GGA-PBE run on Hf3SiO8 (space group Cmmm), (100) surface, 9.9 Å film (remark: doubtful: it includes the strain energy of another functional's geometry) finished: E_surf = 1.2 J/m²
GGA-PBEsol run on trigonal HfZr2N3 (space group P-3m1), F replacing N (next to 6 Zr), F doping level: 16.7% finished: density of states within about 0.4 eV of the Fermi energy = 0.392 states/eV per atom
r2SCAN+rVV10 run on CrOCl (space group Pmmn) finished: cell length a = 3.183 angstrom, lattice parameter b = 3.850 angstrom, c-axis length = 7.702 angstrom, theoretical density = 3.641 g/cm^3, nearest-neighbor distance averaged over all atoms = 2.088 angstrom, mean interlayer spacing ⟨d⟩ = 7.702 angstrom [lab value: a = 3.179 Å (on the paper's own axes), density = 3.5 g/cm³]
GGA-PBE run on orthorhombic PdNiGe2 (space group Pmn21), (0 1 0) surface plane, slab thickness = 11.2 Å finished: E_surf = 1.4 J/m²
MACE-MPA-0 (machine-learned potential) run on TaSiC2 (space group P63mc) finished: average volume per atom = 12 A^3/atom
DFT-LDA run on orthorhombic Ti3IrSi4 (space group Pmc21), neutral Si vacancy defect (site 1 of 4), 32 atoms per supercell, pure elements as reference (remark: doubtful: it includes the strain energy of another functional's geometry) finished: energy of formation = 1.8 eV
DFT-LDA run on ScBiSb2Te6, 2D sheet (remark: doubtful) finished: CBM depth below vacuum = 4.3 eV
HSE06@PBE run on rock-salt YN (space group Fm-3m), (0 0 1) surface plane, slab thickness = 12.1 Å finished: calculated electronic band gap = 1.3 eV [lab value: bulk YN (Fm-3m): band gap = 1.5 eV]
r2SCAN+D3(BJ) run on monoclinic HfTaSSe3 (space group Cm) (remark: doubtful: it includes the strain energy of another functional's geometry) finished: E_form = -1.3 eV/atom
PET-OMat-S (machine-learned potential) run on monoclinic In2GaAlN4 (space group Pm), neutral N vacancy defect (next to 1 Al), 32 atoms per supercell, pure elements as reference finished: energy of formation = 1.6 eV
GGA-PBEsol run on monoclinic In3Al2As4Sb (space group Cm) finished: calculated electronic band gap = 0.3 eV
r²SCAN run on NiFe, (001) thin film, film thickness ~8 Å, {311}-oriented with respect to the parent cubic axes, Mn in place of the outermost Fe finished: magnetic moment per atom = 2.0 μ_B/atom
GFN1-xTB (tight binding) run on rhombohedral GeSi13 (space group R3m) finished: calculated maximum gap around the Fermi energy = 0.532 eV, calculated energy gap between occupied and unoccupied states = 0.532 eV
PBE+D3(BJ) run on monoclinic HfSn2S4Se2 (space group Cm) finished: average volume per atom = 23 A^3/atom
GGA-PBEsol run on orthorhombic Cd4ZnS3Se2 (space group Imm2), (1 0 0) surface plane, slab thickness = 8.2 Å finished: E_surf = 0.4 J/m²
r²SCAN run on trigonal Ga5BP6 (space group P3m1), neutral antisite B on the Ga sublattice (site 2 of 5), 36 atoms per supercell, pure elements as reference finished: energy of formation = 0.9 eV
GGA-PBEsol run on Bi2As2Se3Te3, sheet (remark: doubtful) finished: VBM depth below vacuum = 5.8 eV
GGA-PBE run on CdZnTe2 (space group R3m), (11-20) surface, 4.5 Å film finished: VBM depth below vacuum = 5.4 eV
GGA-PBE run on PdCrSb2, (10-10) thin film, approx. thickness 7 Å, As instead of the outermost Sb finished: calculated electronic band gap = 0.0 eV
PBEsol+D3 run on GaAlPSb (space group R3m), Mg substituting for Al, 1 in 7 (remark: doubtful: it includes the strain energy of another functional's geometry) finished: substitution energy E_sub = -0.6 eV
GGA-PBE run on monoclinic ordered Mg0.5Zn0.5O (space group Cm), N replacing O (site 1 of 8), 1/16 substitution finished: cell length a = 21.68 angstrom, lattice parameter b = 3.321 angstrom, c-axis length = 5.701 angstrom, mean distance between the dopant and its 4 nearest neighbours = 2.035 angstrom, change in cell volume per atom = 0.666 %
MACE-MPA-0 (machine-learned potential) run on monoclinic ordered Si0.5Ge2.5N4 (space group Pm), neutral Ge vacancy defect (site 1 of 5), 28 atoms per supercell, pure elements as reference finished: energy of formation = 8.8 eV
PBE+D3(BJ) run on hexagonal W3MoS4Se4 (space group P-6m2), Cl replacing Se (next to 3 Mo), 1/12 substitution finished: substitution energy E_sub = 0.7 eV
DFT-LDA run on rhombohedral ordered Mg0.5Zn0.5Se (space group R3m), (11-20) surface plane, slab thickness = 4.1 Å (remark: doubtful: it includes the strain energy of another functional's geometry) finished: E_surf = 0.4 J/m²
PBE+D3(BJ) run on trigonal InGa3Se3S (space group P3m1), Zn replacing Ga (next to 1 In and 3 Se), 1/12 substitution finished: substitution energy E_sub = 0.7 eV
GGA-PBEsol run on monoclinic LuSc2N3 (space group C2/m), Ba replacing Lu, 1/5 substitution (remark: doubtful: it includes the strain energy of another functional's geometry) finished: substitution energy E_sub = 7.0 eV
Stillinger-Weber (force field) run on tetragonal ordered Cd0.5Hg0.5S (space group P-4m2) finished: bulk modulus = 65 GPa
RPBE run on 1T-PdTe2, (10-10) surface plane, slab thickness = 7.1 Å finished: WF = 4.7 eV
DFT-LDA run on tetragonal CuCoAl2 (space group P4/mmm), neutral antisite Co on the Al sublattice, 32-atom supercell finished: density of states within about 0.4 eV of the Fermi energy = 0.524 states/eV per atom, spin polarization ratio near the Fermi energy = -7.38 %, highest spin moment of any atom = 0.898 μ_B
GGA-PBEsol run on trigonal MgCdZn2S4 (space group P3m1), (11-20) surface plane, slab thickness = 9.8 Å finished: CBM depth below vacuum = 3.8 eV
PBE+D3(BJ) run on monoclinic Al2GeSiO7 (space group Cm), (0 1 0) surface plane, slab thickness = 7.9 Å finished: CBM depth below vacuum = 4.5 eV
HSE06@PBE run on rock-salt PbSe (space group Fm-3m), (0 0 1) surface plane, slab thickness = 18.6 Å finished: CBM depth below vacuum = 3.6 eV [lab value: PbSe (Fm-3m): electron affinity = 4.2 eV]